DFT results

- antifluorite K2Te, at 1.5 GPa: PBE+D4 calculated bandgap 2.35 eV
- zinc-blende CdTe in F-43m: PBE calculated bandgap 0.61 eV [experiment: band gap = 1.45 eV (cubic)]
- Rb2PtS2 in Immm, No. 71: BLYP calculated bandgap 1.29 eV
- In2S3 in Cc: HSE06@PBE calculated bandgap 2.52 eV [experiment: In2S3 (beta, tetragonal, I41/amd): band gap = 2.0 eV (single crystal, optical absorption)]
- ordered Ga0.5Al0.5N in P4/mmm, No. 123, +2.4% biaxial strain in the (001) plane, other dimensions held: HSE06@PBE calculated bandgap 2.01 eV
- TiSi2C3 in I-4m2, No. 119, -0.5% biaxial strain in the (001) plane: HSE06 calculated bandgap 1.62 eV
- CaSnF6 in Fm-3m, No. 225, on the lattice of CaPbF6: HSE06@PBE calculated bandgap 7.71 eV
- Au2S in Pn-3m, No. 224, at 2 GPa: HSE06+D3(BJ) calculated bandgap 2.82 eV
- rock-salt KI: r²SCAN+rVV10 calculated bandgap 4.57 eV [experiment: band gap = 6.07 eV (NaCl structure)]
- ordered Cd0.5Mg0.5Se in P3m1, No. 156: LDA calculated bandgap 1.40 eV
- TlYTe2 in R-3m, No. 166: PBEsol calculated bandgap 0.28 eV
- B2NP in P3m1, No. 156, +1.5% biaxial strain in the (0001) plane: LDA calculated bandgap 0.56 eV
- BeAl2C2 in P-3m1, No. 164: r2SCAN calculated bandgap 1.35 eV
- delafossite CuGaO2 in R-3m, No. 166: WC calculated bandgap 0.87 eV [experiment: band gap = 2.55 eV (powder, optical absorption)]
- Na3As-type Li3P, -2% biaxial strain in the (0001) plane: GW (G0W0 from PBE) calculated bandgap 1.35 eV
- LiGa in Fd-3m: PBEsol calculated bandgap 0.00 eV
- CdZnSSe in P3m1: HSEsol calculated bandgap 2.19 eV [experiment: Cd0.5Zn0.5S0.5Se0.5 (wurtzite, P63mc): band gap = 2.43 eV (film, 300 K, optical transmission)]
- ordered GaSb0.75P0.25 in P-43m, No. 215: PBE calculated bandgap 0.00 eV
- BaPbSe2 in P4/mmm, No. 123: HSE06@PBE calculated bandgap 1.47 eV
- B3N2As in I-4m2, No. 119, +1.6% biaxial strain in the (001) plane: GLLB-SC calculated bandgap 1.54 eV
- ordered AlAs0.5Sb0.5 in P-4m2, No. 115, +2% biaxial strain in the (001) plane, other dimensions held: revPBE calculated bandgap 0.77 eV
- Al3P2Sb in I-4m2, No. 119, +0.8% biaxial strain in the (001) plane: GLLB-SC calculated bandgap 1.88 eV
- RbK3H4 in Pm-3m: HSE06@PBE calculated bandgap 4.14 eV
- InBN2 in P-4m2, No. 115, +0.5% biaxial strain in the (110) plane: HSE06@PBE calculated bandgap 1.93 eV
- BaMg2Sb2 in C2/m: PBE calculated bandgap 0.98 eV
- gamma-CuBr in F-43m, No. 216: AM05 calculated bandgap 0.55 eV [experiment: band gap = 3.07 eV]
- Sr2ClF3 in Pn-3m: vdW-DF-C09 calculated bandgap 5.86 eV
- brucite (MgH2O2), +1% uniaxial strain along [11-20]: GW (G0W0 from PBE) calculated bandgap 7.40 eV
- c-BN, +2% biaxial strain in the (111) plane: LDA calculated bandgap 4.26 eV [experiment: unstrained BN (zincblende, F-43m): band gap = 6.4 eV (300 K, indirect)]
- ScCdGe in P63mc, No. 186: SCAN calculated bandgap 0.00 eV
- zinc-blende ZnO, at 6 GPa: PBE0@PBE calculated bandgap 3.27 eV [experiment: ZnO (zinc blende, F-43m) at ambient pressure: band gap = 3.27 eV]
- Ba2ZnN2 in I4/mmm, No. 139: PBE+D3(BJ) calculated bandgap 0.42 eV